Calculated properties

| Compound | Symmetry | System | Theory | Remark | Result | measured |
|---|---|---|---|---|---|---|
| tetragonal ScPt$_2$Zn(100) | I$\bar{4}$m2, No. 119 | 3.8 Å film | LDA | - | density of states within about 0.2 eV of the Fermi energy 0.513 states/eV per atom | - |
| tetragonal MnFe$_3$(100) | I4/mmm, No. 139 | 6.9 Å film | BEEF-vdW | doubtful: it includes the strain energy of another functional's geometry | surface energy γ 2.84 J/m^2 | - |
| CsCl-type RhGa | - | - | MACE-MPA-0 (machine-learned potential) | - | enthalpy of formation -0.71 eV/atom | formation enthalpy = -146.4 kJ/mol (powder, high-temperature direct synthesis calorimetry) |
| orthorhombic gallium(III) arsenate (GaAsO$_4$) | C222$_1$, No. 20 | (110) face, 15.0 Å film | LDA | - | electron affinity χ 5.55 eV | - |
| tetragonal La$_3$W$_2$N$_6$(101) | I4/mmm, No. 139 | 7.8 Å film | r2SCAN | - | electron work function 2.80 eV | - |
| perovskite CaNbO$_3$ | - | - | BLYP | - | density of states within about 0.4 eV of the Fermi energy 0.359 states/eV per atom | - |
| Mn3B2 | P4/mbm | (101) surface, 3.8 Å film | PBEsol | doubtful | electron work function 4.34 eV | - |
| BiNbO4 | Cmc21 | - | HSE06 | - | enthalpy of formation -2.12 eV/atom | - |
| trigonal Pt$_4$SSe$_5$Te$_2$ | P3m1, No. 156 | As$_\text{Te}$ (site 1 of 2), 1 in 6 | rVV10 | - | density of states within about 0.4 eV of the Fermi energy 0.331 states/eV per atom | - |
| monoclinic In$_5$Ga$_3$P$_6$As$_2$ | Pm, No. 6 | V$_\text{P}^{×}$ (site 5 of 6), 32-atom cell, from the pure elements | PBEsol | doubtful | defect formation energy 2.24 eV | - |
| cubic Hf$_6$PtBi | Pm$\bar{3}$, No. 200 | Bi$_\text{Hf}^{×}$, 32-atom cell, from the pure elements | PET-OMat-S (machine-learned potential) | - | defect formation energy 0.89 eV | - |
| baria (BaO) | - | (10$\bar{1}$0) thin film, about 8 Å thick, with Ca for the outermost Ba | SCAN+rVV10 | - | ionization potential (IP) 3.83 eV | - |
| Au | Fm-3m | - | HSE06 | - | density of states within about 0.4 eV of the Fermi energy 0.245 states/eV per atom | - |
| WRu$_5$ | - | (10$\bar{1}$0) thin film, about 8 Å thick ({11-20} on the underlying hexagonal axes), with Co for the outermost Ru | LDA | - | magnetic moment 0.56 μB/atom | - |
| W6Ag | R-3 | (10-10) surface, 6.9 Å film | HSE06 | - | calculated E$_g$ 0.00 eV | - |
| rhombohedral yttrium triiodide (YI$_3$) | R$\bar{3}$, No. 148 | freestanding sheet, 2 layers | HSE12s | - | electron affinity χ 3.28 eV | - |
| hexagonal La$_2$GaAl$_2$Ge(11$\bar{2}$0) | P$\bar{6}$m2, No. 187 | 8.6 Å film | r²SCAN+SOC | - | density of states within about 0.2 eV of the Fermi energy 0.683 states/eV per atom | - |
| orthorhombic ZrNiB$_4$(010) | Cmmm, No. 65 | 9.1 Å film | HSE06 | - | calculated E$_g$ 0.00 eV | - |
| FePd9Ag2 | P4/mmm | - | r2SCAN | - | density of states within about 0.4 eV of the Fermi energy 0.806 states/eV per atom; spin polarisation of the electronic states near the Fermi level -26.54 %; maximum local spin moment 3.607 μB | - |
| Cr5Al | Cmmm | - | PBEsol+DMFT | - | max. long-lived d moment (PM state) 1.258 μB; max. instantaneous d moment 2.395 μB | - |
| InGaAl8As4Sb6 | Pm | - | PET-MAD-S 1.6 (machine-learned potential) | - | volume 27.2 Å³/atom | - |
| 6H-BaFeO$_3$ | P6$_3$/mmc, No. 194 | V$_\text{Ba}^{×}$ (site 2 of 2), 30-atom cell | HSE06 | - | density of states within about 0.4 eV of the Fermi energy 0.005 states/eV per atom; total spin moment per cell 22 μB; maximum local spin moment 4.064 μB | - |
| rhombohedral Ti$_2$Co$_3$Ni | R$\bar{3}$m, No. 166 | Mo$_\text{Ti}$, 1 in 8 | r2SCAN | doubtful: the cells may be in different spin or electronic states, so their differences needn't come from the stated change | density of states within about 0.4 eV of the Fermi energy 0.945 states/eV per atom | - |
| FrK2CrO4 | I-42m | - | PBEsol | - | density of states within about 0.2 eV of the Fermi energy 0.624 states/eV per atom; spin polarisation of the electronic states near the Fermi level 100 %; shear modulus (VRH average) 10.71 GPa; isotropic Young's modulus in the Voigt–Reuss–Hill (VRH) scheme 29.18 GPa; elastic stiffness coefficient c$_{11}$ 71.35 GPa; elastic stiffness coefficient c$_{12}$ 18.20 GPa | - |